| formula | space group | system | measured | functional | remark | result |
|---|---|---|---|---|---|---|
| VMnB₂ | Amm2, orthorhombic | - | - | DFT-PBE | - | density of states N(E) averaged over approximately E_F ± 0.2 eV 0.604 states/eV per atom; average electron speed at the Fermi level 2.849 10⁵ m/s; spin polarization near the Fermi level 35.13 %; largest on-site spin moment 1.690 Bohr magnetons |
| FeB-type TiSi | - | - | Young's modulus 255 GPa (polycrystal, nanoindentation at 50 mN) | DFT-r2SCAN | - | density of states N(E) averaged over approximately E_F ± 0.2 eV 0.277 states/eV per atom; Hill shear modulus 106.7 GPa; Young's modulus (Voigt–Reuss–Hill average) 260.4 GPa; Poisson's ratio (Voigt–Reuss–Hill average) 0.220; polycrystalline P-wave velocity 8.341 km s⁻¹; transverse elastic wave velocity in the polycrystal 4.997 km s⁻¹ |
| PtGe | P-3m1, trigonal | - | - | DFT-PBEsol | - | density of states N(E) averaged over approximately E_F ± 0.2 eV 0.332 states/eV per atom |
| HfWTaC₃ | P3m1, trigonal | - | - | DFT-PBEsol | - | density of states N(E) averaged over approximately E_F ± 0.2 eV 0.340 states/eV per atom |
| tetragonal BaFe₂As₂ | I4/mmm, tetragonal | - | ordered moment 0.87 μB (for Fe) | optB88-vdW | - | density of states N(E) averaged over approximately E_F ± 0.2 eV 0.907 states/eV per atom; largest on-site spin moment 1.918 Bohr magnetons |
| KSb2 | Fd-3m | - | - | LAK | doubtful | density of states N(E) averaged over approximately E_F ± 0.2 eV 0.860 states/eV per atom |
| Sr₂HfNbO₆ | P4/mmm, tetragonal | at 9 GPa | - | DFT (LDA) | - | density of states N(E) averaged over approximately E_F ± 0.2 eV 0.202 states/eV per atom |
| face-centered cubic Al | - | - | - | DFT-PBE | - | density of states N(E) averaged over approximately E_F ± 0.2 eV 0.382 states/eV per atom; average electron speed at the Fermi level 15.10 10⁵ m/s |
| HfWN₂ | P-6m2, hexagonal | - | - | BLYP+SOC | - | density of states N(E) averaged over approximately E_F ± 0.2 eV 0.187 states/eV per atom; average electron speed at the Fermi level 2.381 10⁵ m/s |
| VMoZn₆ | P4/mmm, tetragonal | +2.4% biaxial strain in the (100) plane | - | PW91 | - | density of states N(E) averaged over approximately E_F ± 0.2 eV 0.325 states/eV per atom |
| Mg₂Co₃Pd₃C₂ | P-4m2, tetragonal | - | - | LAK | doubtful: a missing or small moment may come from starting with too little spin, or none | density of states N(E) averaged over approximately E_F ± 0.2 eV 0.538 states/eV per atom |
| Fe2GaSb | P21 | -2.4% biaxial strain in the (001) plane, other dimensions held | - | DFT-PBE | - | density of states N(E) averaged over approximately E_F ± 0.2 eV 0.845 states/eV per atom; spin polarization near the Fermi level -61.14 %; largest on-site spin moment 1.671 Bohr magnetons; mean in-plane stress σ_∥ (positive = tensile) -7.376 GPa |